DFT results

| crystal | space group | theory | volume [Å³ per atom] | expt. |
|---|---|---|---|---|
| Li2SrPbCl6 | R3 | r2SCAN+rVV10 | 24 | - |
| TiMoRh6 | P4/mmm | r2SCAN | 14 | - |
| triclinic Na4P4O12·4H2O | - | r2SCAN | 11 | volume = 11.60 Å³/atom (diffraction) |
| Li2Pb2CuB4O10 | C2/c | r2SCAN+U | 12 | - |
| RbTlSe | P21/m | r2SCAN+rVV10 | 37 | - |
| K3NdHo2Te6 | C2/m | r2SCAN+rVV10 | 35 | - |
| AlTi2V2S8 | Imm2 | r2SCAN | 19 | - |
| FeNiSi | P-62m | r2SCAN | 12 | - |
| BaSr12Ag6 | Im-3 | r2SCAN | 42 | - |
| Au2GaSb | R3m | r2SCAN | 21 | - |
| Magnus' green salt (Pt(NH3)2Cl2) | - | r2SCAN+rVV10 | 12 | volume = 11.83 Å³/atom (293 K, diffraction) |
| Sr2BrClF2 | P4mm | r2SCAN | 21 | - |